Calculated properties

The (111) surface of L12 AlFe3 (space group Pm-3m) (6.2 Å film) was studied in DFT (LDA), where its work function equals 4.92 eV.
A neutral vacant sulfur site (next to 3 V) in MoS$_4$V (space group P-6m2) (24 atoms per supercell) was studied in PBE+D3(BJ), where its mean outward shift of the defect site's first shell of neighbours equals 0.188 Å and its largest shift of a host atom equals 0.519 Å.
The (11-20) surface of CSeZr$_2$ (space group R-3m) (5.2 Å thick film) was studied in DFT-PBEsol, where its work function equals 3.76 eV.
A substitutional cobalt impurity at the platinum site in Cu3Au-type Ni$_3$Pt (substituted fraction x = 1/8) was studied in DFT-PBE, where its lattice constant a equals 3.637 Å, its mean distance from the doped site to its 12 nearest neighbours equals 2.523 Å and its change in volume per atom equals -1.265 %.
Within DFT (LDA), a sheet of GaS (space group P63mc) (3 layers) is found to have a mean electron effective mass of 0.46 m_e.
Within DFT-r2SCAN, the (0001) surface of Li3Al2 (space group R-3m) (9.4 Å film) (remark: doubtful: it includes the strain energy of another functional's geometry) is found to have a surface energy of 2.05 J/m2.
BrClTi (space group P4/nmm) was studied in DFT-PBEsol (remark: doubtful: it includes the strain energy of another functional's geometry), where its formation energy equals -1.07 eV/atom.
Within DFT-PBEsol, the (100) surface of Ge$_2$NiPd (space group Pmn2$_1$) (5.3 Å thick film) is found to have a density of states within about 0.2 eV of the Fermi level of 0.461 states/eV per atom.
A neutral indium-on-gallium antisite in ordered YGa$_{0.5}$In$_{0.5}$N$_2$ (space group R-3m) (32 atoms per supercell) was studied in DFT-r2SCAN, where its mean outward shift of the defect site's first shell of neighbours equals 0.064 Å and its largest shift of a host atom equals 0.064 Å.
Within HSE06@PBE, a sheet of In2SeS (space group Cm) (1 layer) is found to have a calculated band gap of 2.47 eV.
The (11-20) surface of 2H-GaSb (12.9 Å thick film) was studied in DFT-PBEsol, where its electron affinity equals 3.96 eV. In the lab, GaSb (zincblende, F-43m) shows an electron affinity of 4.03 eV (298 K).
Within DFT-r2SCAN, a neutral vacant cadmium site in ordered CdTe$_{0.5}$Se$_{0.5}$ (space group P-4m2) (32 atoms per supercell) is found to have a calculated widest gap near the Fermi level of 1.042 eV and a calculated gap between filled and empty levels of 0.000 eV.
The (001) surface of FeB (space group Pnma) (5.9 Å film) was studied in DFT (LDA), where its largest spin moment on one atom equals 1.729 μB.
Within DFT-PBE, the (100) surface of HfN$_4$Nb$_3$ (space group Imm2) (7.5 Å thick film) is found to have a density of states within about 0.2 eV of the Fermi level of 0.610 states/eV per atom.
Ga4AlAs5 (space group Cm) was studied in MACE-MPA-0 (machine-learned potential), where its bulk modulus equals 68 GPa.
Within rev-vdW-DF2, a 2D sheet of ordered Sn$_{0.5}$Ge$_{0.5}$Se (space group Pmc2$_1$) (number of layers: 3) is found to have a cleavage energy of 0.53 J/m2.
Within DFT-PBE, a neutral gallium-on-arsenic antisite in ordered In$_{0.25}$Ga$_{0.75}$P$_{0.75}$As$_{0.25}$ (space group P3m1) (32-atom supercell, referenced to the pure elements) (remark: doubtful) is found to have a formation energy of 1.57 eV.
The (11-20) surface of CIn$_2$Te (space group R3m) (7.9 Å thick film) was studied in DFT-PBEsol, where its surface energy equals 0.54 J/m2.
Within PET-OMat-S (machine-learned potential), Cd substituting for Zn in C15 ZrZn2 (space group Fd-3m) (1 in 16) is found to have a substitution energy of 0.60 eV.
rutile TiO2 (space group P42/mnm) was studied in DFT-r2SCAN (remark: doubtful: it includes the strain energy of another functional's geometry), where its formation energy equals -3.35 eV/atom. In experiments on TiO2 (P42/mnm), the formation enthalpy is -943.9 kJ/mol (298 K, CODATA review of thermochemical data).
The (110) surface of CaCl$_2$ (space group Fm-3m) (4.7 Å thick film) was studied in DFT-PBE, where its calculated smallest direct gap equals 4.763 eV. In experiments on bulk CaCl2 (Pnnm), the band gap is 10.5 eV (single crystal, XPS and quantum yield).
Within HSEsol, a 2D sheet of NiO$_3$P (space group C2/m) (1L) (remark: not the ground state; doubtful: the step to a band edge, which was taken from another method's bands, may not hold here) is found to have a calculated band gap of 3.69 eV.
A 2D sheet of ordered PtS$_{0.5}$Se$_{0.5}$Te (space group P3m1) (number of layers: 2) was studied in DFT-PBEsol, where its calculated band gap equals 0.00 eV.
The (100) surface of HInO$_2$ (space group Pmn2$_1$) (10.0 Å thick film) was studied in HSE06@PBE, where its calculated smallest direct gap equals 3.114 eV. Measurements on HInO2 (Pmn21) find an optical gap of 3.7 eV (at an unstated temperature, by diffuse reflectance, on a powder).